Bi₂Mg₂Sr (space group P3̄m1) | PET-OMat-S (machine-learned potential) | mean lattice thermal conductivity at 300 K 3.397 W/(m K) | lattice thermal conductivity across the c axis at 300 K 3.391 W/(m K) | lattice thermal conductivity along the c axis at 300 K 3.410 W/(m K) | mean lattice thermal conductivity at 300 K with a single isotope of each element 3.412 W/(m K)
Heusler InPd₂Sc | PBEsol (remark: without LO-TO splitting) | highest zone-center phonon 214 cm-1
α-magnesium dihydride (space group P4₂/mnm), pressure: 7.5 GPa | HSE06@PBE | calculated band gap 4.87 eV
magnesium carbodiimide (MgCN₂) (space group R3̄m) | PBE | electron effective mass 0.92 m_e
TiSiC2 (space group P3m1), +2.25% uniaxial strain along [11-20] | LDA | energy relative to the unstrained cell 4.216 meV/atom | uniaxial stress, positive in tension 5.197 GPa
ordered Ga₀.₅Al₀.₅P (space group P3m1), (0001) plane strained biaxially by +2% | GFN1-xTB (tight binding) | energy relative to the unstrained cell 8.196 meV/atom | mean in-plane stress, positive in tension 2.880 GPa
half-Heusler LiZnAs (space group F-43m), -3% biaxial strain in the (001) plane, other dimensions held | PBEsol | calculated band gap 0.76 eV [measured: unstrained LiZnAs (F-43m): band gap = 1.51 eV (300 K, optical absorption edge)]
YCu (space group Pm-3m) | PBE | density of states within about 0.2 eV of the Fermi level 0.587 states/eV per atom | mean Fermi velocity 5.808 10⁵ m/s | shear modulus (Hill average) 35.21 GPa | Young's modulus (Hill average) 90.41 GPa | elastic constant C11 114.2 GPa | elastic constant C12 47.46 GPa [measured: C11 = 116 GPa, C12 = 47.7 GPa]
LiBC (space group P63/mmc), +0.5% uniaxial strain along [1-100] | PBE | volume 7.7 Å³/atom
MoWHfC₂ (space group R3m), at the lattice parameters of TiWMoC₂ | r2SCAN | mean distance to the nearest neighbour 2.117 Å | mean distance from the Hf site to its 3 nearest neighbours 2.187 Å
ordered In₀.₂₅Ga₀.₇₅P (space group I4̄2m), at the lattice parameters of InGa₃As₄ | r2SCAN | mean distance to the nearest neighbour 2.478 Å | mean distance from the P site to its 4 nearest neighbours 2.504 Å
β-cristobalite silicon dioxide (space group I4̄2d) | GW (G₀W₀@PBE) | calculated smallest direct gap 8.930 eV [measured: SiO2 (P42/mnm): optical gap = 8.75 eV (single crystal, 290 K, optical absorption threshold)]